Simulation summary

compound & symmetry & experiment & method & volume [Å³/atom] \\
\hline
Fe2PrB2 & #139 & - & r²SCAN+rVV10 & 13.1 \\
Zn2CdZr2 & #139 & - & r2SCAN & 18.6 \\
BaSi2-type BaGe2 & - & BaGe2 (I41/amd): volume = 27.76 Å³/atom (diffraction) & r²SCAN+rVV10 & 29.9 \\
InAuSe2 & #121 & - & HSEsol & 28.0 \\
BiBO3 & #14 & volume = 13.07 Å³/atom (diffraction) & r2SCAN & 13.1 \\
CdAgNaS2 & #156 & - & r²SCAN+rVV10 & 21.2 \\
Rh4Mn & #87 & - & r2SCAN & 13.7 \\
ScInTe3 & R3m & - & r²SCAN+rVV10 & 33.0 \\
MoVAlO7 & #62 & volume = 13.97 Å³/atom (293 K, diffraction) & r²SCAN+U & 14.0 \\
MgLi6H8 & #225 & - & r2SCAN & 9.0 \\
ZrFeF6 & #2 & - & r²SCAN+U & 15.5 \\
NaMn5Cl12 & C2/m & - & r²SCAN+U+rVV10 & 22.9 \\
AlPSe4 & #23 & - & HSE06 & 34.5 \\
PbRu4Sc5 & #166 & - & r2SCAN & 17.6 \\
ZrGe2O6 & #136 & - & r2SCAN & 10.5 \\
BeCu2I4 & #121 & - & r²SCAN+rVV10 & 28.8 \\